Computed values

Formula  Symmetry  System  Functional  Remark  Result  expt.
YScTa2O8  P2  -  SevenNet-0 (machine-learned potential)  -  VRH shear modulus G 53.85 GPa; Hill Young's modulus EH 143.7 GPa; highest zone-center phonon frequency of the computed cell 784.7 cm-1; YTaO4–ScTaO4 mixing energy (P2/c endmembers as reference) 12.40 meV per atom; Voigt-Reuss-Hill Poisson ratio ν_VRH 0.334; aggregate compressional wave velocity VP 5.621 km/s  -
Pt2Ni3Cu  P2/m  (001) surface, 18.7 Å film  LDA  -  density of states within about 0.2 eV of the Fermi energy 1.701 states/eV per atom  -
MgCd3ZnTe5  Cm  Bi substituting for Te (next to 1 Cd and 3 Mg), 1 in 15  PBEsol  -  lattice parameter a 7.821 angstrom; cell parameter along the b axis 4.519 angstrom; unit-cell edge length c 18.80 angstrom; doped-site bond distance d_avg, averaged over the 4 nearest neighbours 2.811 angstrom; change in average atomic volume 0.404 %  -
γ-LiAlO2  -  Mg at the Li position (Mg_Li), 6.25% Mg  PBEsol  -  calculated maximum bandgap in the neighbourhood of the Fermi energy 4.385 eV; calculated occupied-unoccupied gap 0.000 eV  -
alpha-W  -  -  PBE  -  Voigt-Reuss-Hill Poisson ratio ν_VRH 0.290; aggregate compressional wave velocity VP 5.150 km/s; transverse elastic wave velocity in the polycrystal 2.801 km/s; elastic-constant Debye temperature TD 368.2 K  Poisson's ratio 0.281 (295 K, from ultrasonic elastic constants), longitudinal speed of sound 5.17 km/s, transverse speed of sound 2890 m/s (298 K, annealed), Debye temperature 384 K (from elastic constants)
K  Im-3m  (001) surface, 7.8 Å film  AM05  -  γ_surf 0.12 J m⁻²  K (bcc, Im-3m): mean surface energy 0.149 J/m²
InGaAsBi  R3m  (11-20) face, 11.0 Å film  r2SCAN  -  CBM depth below vacuum 3.96 eV  -
HgTe  I-4m2  (100) face, 5.9 Å film  PBEsol  -  density of states within about 0.2 eV of the Fermi energy 0.402 states/eV per atom  -
monoclinic CoGe  C2/m  (100) surface, 11.4 Å film  LDA  -  density of states within about 0.2 eV of the Fermi energy 0.749 states/eV per atom  -
CoNiSi4  R-3m  (11-20) face, 7.5 Å film  PBEsol  -  γ_surf 1.76 J m⁻²  -
rock-salt ZrN  -  (110) face, 8.0 Å film  LDA  -  density of states within about 0.2 eV of the Fermi energy 0.522 states/eV per atom  -
GaAlAs2  Cm  (010) face, 6.0 Å film  PBEsol  -  valence band maximum below the vacuum level 5.21 eV  -
Hf2TiC3  P2/m  Mo at the Ti position (Mo_Ti), 1 in 4  r2SCAN  -  density of states within about 0.4 eV of the Fermi energy 0.210 states/eV per atom  -
ThSe2S  Pm  -  r2SCAN+D3(BJ)  doubtful  me* 0.44 m_0  -
GaBNP  R3m  (11-20) face, 6.4 Å film  PBE  -  γ_surf 1.19 J m⁻²  -
CdSnSeTe  R3m  (11-20) face, 8.5 Å film  LDA  -  CBM depth below vacuum 4.14 eV  -